Calculations on CsCuO(100) (No. 63) with r²SCAN yield a surface energy of 0.2 J/m².

With phonons alone in r2SCAN, at 300 K, we obtain for C2TiV2 (No. 71) a mean free path of electrons at 300 K in r2SCAN, with any correction for spin-orbit coupling of 9.8 nm and a phonon-limited resistivity at 300 K of 17.01 μΩ cm.

With r2SCAN+rVV10, we obtain for CdLiRbTe2 (No. 119) a computed band gap of 1.9 eV.

Calculations on O5Sc2Ti (No. 36) with r2SCANh yield a static dielectric constant of 18.

Calculations on GaO6Sb3 (No. 9) with r2SCANh yield an electronic permittivity of 4.04, a lowest optical vibration at Γ of 30 cm⁻¹ and a highest vibration at Γ, with the longitudinal shift of 816 cm⁻¹.

With r2SCAN+rVV10, we obtain for PbPtTe (No. 198) a shear modulus of 44 GPa and a Young's modulus of 116 GPa.

With r2SCAN+rVV10, we obtain for FeSbTe (P21/c) a lattice thermal conductivity along a at 300 K by the Boltzmann equation in r2SCAN of 17.10 W/(m K), a lattice thermal conductivity along b at 300 K by the Boltzmann equation in r2SCAN of 17.72 W/(m K), a lattice thermal conductivity along c at 300 K by the Boltzmann equation in r2SCAN of 18.00 W/(m K), a free path beyond which half of the heat is carried at 300 K by the Boltzmann equation in r2SCAN of 100.5 nm, a mean lattice thermal conductivity with one isotope of each element at 300 K by the Boltzmann equation in r2SCAN of 17.77 W/(m K) and a share of the heat-carrying phonons' scattering that is by four-phonon collisions at 300 K by the Boltzmann equation in r2SCAN of 2.1 %.

With PBEsol, we obtain for CTi2 (No. 227) a formation energy of -0.7 eV per atom.

Calculations on MoO6Sr4 (No. 167) with harmonic phonons (r2SCAN, with PBEsol+U's Born charges) yield a zero-point energy by r2SCAN of 49.8 meV per atom, a top of the phonon spectrum by r2SCAN of 600 cm⁻¹, a lowest phonon among the waves that double the cell (negative if imaginary) by r2SCAN of 55 cm⁻¹, a ratio of the lowest phonon gap's upper edge to its lower (1 if there is no gap) by r2SCAN of 1 and a harmonic heat capacity per volume at 298 K by r2SCAN of 2.332 MJ/(m³·K).

With DD-RSH-CAM with spin-orbit coupling, we obtain for calcite-type GaBO3 (R-3c) a computed band gap of 8.0 eV.

Calculations on C40 NbSi2(10-12) with r²SCAN yield a work function of 4.8 eV. In the lab, NbSi2 (P6222) shows a work function of 4.19 eV (298 K).

With HSE06, we obtain for La4O4S2Se (No. 38) a computed least direct gap of 3.17 eV and a computed band gap with spin-orbit coupling of 3.13 eV.

Calculations on AlAs3In2 (No. 119) with r2SCAN+rVV10 yield a computed Kane energy of the transition across the least direct gap of 9.99 eV.

Calculations on BiSb(11-20) (No. 160) with r2SCAN+rVV10 yield a surface energy of 0.7 J/m².

Calculations on Cu2Sc (No. 191) with r²SCAN yield a net magnetic moment of 0.0 μB per atom.

With r²SCAN, we obtain for AlPdSc2(111) (No. 225) a work function of 3.2 eV.

Calculations on SiTa2V3 (No. 194) with r²SCAN yield a shear modulus of 77 GPa and a Young's modulus of 205 GPa.

With r²SCAN, we obtain for Y4Se3 (Cmmm) a net magnetic moment of 0.0 μB per atom.

Calculations on Ti2SnN (P63/mmc) with G₀W₀@r2SCAN yield a lifetime of electrons at 2 eV by G0W0 of 3.8 fs, an inelastic mean free path of electrons at 2 eV by G0W0 of 1.1 nm, an inelastic mean free path of electrons at 5 eV by G0W0 of 0.59 nm, a lifetime of holes at 2 eV by G0W0 of 5.4 fs and an inelastic mean free path of holes at 2 eV by G0W0 of 2.1 nm.

With G₀W₀@r2SCAN (with r2SCAN's spin-orbit coupling added), we obtain for monoclinic As2Zn a computed least direct gap by G0W0 with spin-orbit coupling of 0.99 eV and a computed excess of the least direct gap over the band gap by G0W0 with spin-orbit coupling of 0.00 eV.

With r²SCAN, we obtain for AlC2Zr3 MAX phase a bulk modulus of 150 GPa.

With r²SCAN, we obtain for GaSi2Y6 (No. 71) a shear modulus of 40 GPa and a Young's modulus of 99 GPa.

Calculations on N4PdSr8 (No. 166) with r2SCAN+rVV10 yield a net magnetic moment of 0.0 μB per atom.

Calculations on pyrochlore Mn2O7Y2 (temperature: 300, mass of: Y, mass: 175.0) with Boltzmann equation in r2SCAN, with Y's mass set to 175 yield a mean width of the phonons, as a share of their frequency, at 300 K by the Boltzmann equation in r2SCAN, with one element's mass changed of 2.33 %, a share of the lattice thermal conductivity that is tunnelling between modes at 300 K by the Boltzmann equation in r2SCAN, with one element's mass changed of 9.73 %, a share of the heat-carrying phonons' scattering that is by four-phonon collisions at 300 K by the Boltzmann equation in r2SCAN, with one element's mass changed of 9.5 % and a free path beyond which half of the heat is carried at 300 K by the Boltzmann equation in r2SCAN, with one element's mass changed of 88.5 nm.

With DD-r2SCANH with spin-orbit coupling, we obtain for orthorhombic BaSi2 (No. 62) a computed band gap of 1.4 eV. As measured, BaSi2 (Pnma) has a band gap of 1.24 eV (diffuse reflectance).

Calculations on CaLiSb (No. 62) with r2SCANh yield an electronic permittivity of 8.57, a lowest optical vibration at Γ of 67 cm⁻¹ and a highest vibration at Γ, with the longitudinal shift of 363 cm⁻¹.

With Boltzmann equation in r2SCAN, we obtain for Al2SiTe (No. 122) a ratio of the best direction's lattice thermal conductivity to the worst's at 300 K by the Boltzmann equation in r2SCAN of 1.09, a lattice thermal conductivity in its worst direction at 300 K by the Boltzmann equation in r2SCAN of 14.72 W/(m K), a mean width of the phonons, as a share of their frequency, in r2SCAN at 300 K of 0.7 % and a mean lattice thermal conductivity at 300 K by the Boltzmann equation in r2SCAN of 15.63 W/(m K).

Calculations on CuInSSe (No. 24) with HSE06 yield a computed least direct gap of 1.01 eV. Experiment gives CuInSSe (alloy, I-42d) a band gap of 1.2 eV.

Calculations on Ba2Sn2Bi (P4/mbm) with r2SCAN+rVV10 yield a formation energy of -0.8 eV per atom.

Calculations on Mo3Nb4Ti(111) (No. 123) with r²SCAN yield a surface energy of 2.6 J/m².

Calculations on BaO4U (No. 57) with r²SCAN yield a shear modulus of 41 GPa and a Young's modulus of 108 GPa.

Calculations on Cu3NaS3 (No. 166) (no spin) with r²SCAN yield a formation energy of -0.3 eV per atom.